- PbSi4C5 (space group R3m): GFN1-xTB (tight binding) elastic Debye temperature 673.3 K
- fcc Co: DFT (LDA) elastic constant C12 209.9 GPa, elastic constant C44 180.2 GPa, largest spin moment on one atom 1.642 μB, Poisson's ratio (Hill average) 0.289, longitudinal speed of sound in a polycrystal 6.659 km/s, transverse speed of sound in a polycrystal 3.625 km/s; vs experiment: C12 160 GPa (298 K), C44 92 GPa (298 K), Poisson's ratio 0.337 (β (fcc), 298 K); Co (P63/mmc): longitudinal speed of sound 5.88 km/s (293 K), transverse speed of sound 3.049 km/s (298 K); Co (cubic close-packed (fcc), nanocrystalline, Fm-3m): ordered moment 1.8 μB (film, 21.6 nm, for Co, 300 K, SQUID magnetometry)
- InI, sheet: DFT (LDA) energy of formation -0.62 eV/atom
- W7Nb (space group P-4m2), -0.8% uniaxial strain along [100]: DFT (PBEsol) calculated band gap 0.00 eV